DFT results

compound	symmetry	case	observed	method	remark	result
Pt2Mo-type VNi2	Immm	ε_[001] = +3%, uniaxial	-	PBEsol	without LO-TO splitting	maximum zone-center phonon frequency (no LO-TO splitting) 274 1/cm
SrRhSi	P4/nmm	-	-	HSE06	without LO-TO splitting	maximum zone-center phonon frequency (no LO-TO splitting) 367 1/cm
C49 TiSi2	Cmcm	+4.5% uniaxial strain along [001]	-	r2SCAN	-	electronic DOS in a window of about ±0.2 eV centered on the Fermi energy 0.263 states/eV per atom; E_strained − E_unstrained 23.98 meV atom⁻¹; uniaxial stress σ (positive in tension) 11.78 GPa
Be5Sc	P6/mmm	-	-	HISS	-	volume 10.3 Å3/atom
ZrTiAg	I4mm	ε_[100] = -1%, uniaxial	-	HSE06	-	wavenumber of the lowest-lying optical phonon at the Brillouin zone centre (negative if imaginary) 122.5 1/cm
MgLaPtGe2	I-4m2	-	-	PET-OMat-S (machine-learned potential)	without LO-TO splitting	maximum zone-center phonon frequency (no LO-TO splitting) 290 1/cm
MgIr2Al3	P4/mmm	-	-	MACE-MPA-0 (machine-learned potential)	-	wavenumber of the lowest-lying optical phonon at the Brillouin zone centre (negative if imaginary) 61.52 1/cm
AgNi2AlO4	I-42m	-1.2% equibiaxial strain in (110)	-	PBEsol	-	computed E_g 0.00 eV
SnMoS3Te	P3m1	-	-	r²SCAN+rVV10	doubtful	electronic DOS in a window of about ±0.2 eV centered on the Fermi energy 0.319 states/eV per atom
Zn3PCl3	Pm	-	-	LDA	-	computed E_g 1.45 eV
KLi2Cu3P2	R-3m	-	-	r2SCAN	-	effective mass of electrons 0.11 m0
α-MoB	-	+1.6% equibiaxial strain in (100)	unstrained MoB (I41/amd): volume = 10.23 Å³/atom (diffraction)	HSE12	-	volume 10.3 Å3/atom
Ti3Pb	Cmcm	-	-	PBEsol	-	electronic DOS in a window of about ±0.2 eV centered on the Fermi energy 1.051 states/eV per atom
InAu2Sb	Pm	+1.5% strain along the [010] axis, no transverse cell relaxation	-	HSEsol+SOC	doubtful: it relaxed to a cell whose proportions differ from the given one's by over 8%	computed E_g 0.00 eV
Co2NiAl3	C2/m	-	-	BEEF-vdW	-	wavenumber of the lowest-lying optical phonon at the Brillouin zone centre (negative if imaginary) 157.2 1/cm
InGaNAs	Pmn21	-	-	PET-OMat-S (machine-learned potential)	-	wavenumber of the lowest-lying optical phonon at the Brillouin zone centre (negative if imaginary) 57.21 1/cm
BaPdSbO6	P312	-	-	rMS-RPBEl	-	electronic DOS in a window of about ±0.2 eV centered on the Fermi energy 0.788 states/eV per atom
Sn3Si5	R3m	-	-	MS1	-	volume 25.5 Å3/atom
Mg2Au2AlGa	P-4m2	-	-	PBEsol	-	volume 19.7 Å3/atom
Ta5MoN6	P-62m	-	-	r2SCAN	-	formation energy per atom -1.18 eV per atom
YTiNO2	I212121	-	-	r²SCAN+D3(BJ)	-	average high-frequency dielectric constant 7.162; direction-averaged n(0) 2.676
Sr2CaMg6N6	P-31m	-	-	PBEsol	-	low-frequency dielectric constant 19.6
BaAlGaPo4	I222	-	-	PBEsol	-	formation energy per atom -0.57 eV per atom
Ta2NbSn2	P4/mbm	-	-	MS-PBEl	-	formation energy per atom 0.17 eV per atom
Nb2Pd	Fmmm	-	-	HSE06	-	volume 16.6 Å3/atom
Sc3Sb2	R-3m	at the lattice parameters of Sc3Bi2	-	r²SCAN+rVV10	-	electronic DOS in a window of about ±0.2 eV centered on the Fermi energy 0.955 states/eV per atom
SnSe2	P21	-	-	r2SCAN	-	average distance from the Se site to its 2 nearest neighbors 2.560 Å
D03 Fe3Al	-	-	saturation moment per atom = 1.3 μB	LDA+SOC	-	net spin moment 1.34 μB/atom
Ti2AuNiAl2	P-6m2	-	-	OFR2	-	volume 14.9 Å3/atom
In6N2AsPSb2	Cm	-	-	PBEsol	-	average bond length from As to its 4 closest atoms 2.581 Å; average bond length from P to its 4 closest atoms 2.512 Å
Ga2Al4N5P	P3m1	+2.25% biaxial strain in the (11-20) plane	-	PBEsol	without LO-TO splitting	maximum zone-center phonon frequency (no LO-TO splitting) 750 1/cm
chalcopyrite-type ZnSiP2	-	ε_[110] = -3%, uniaxial	-	HSE06	-	volume 18.7 Å3/atom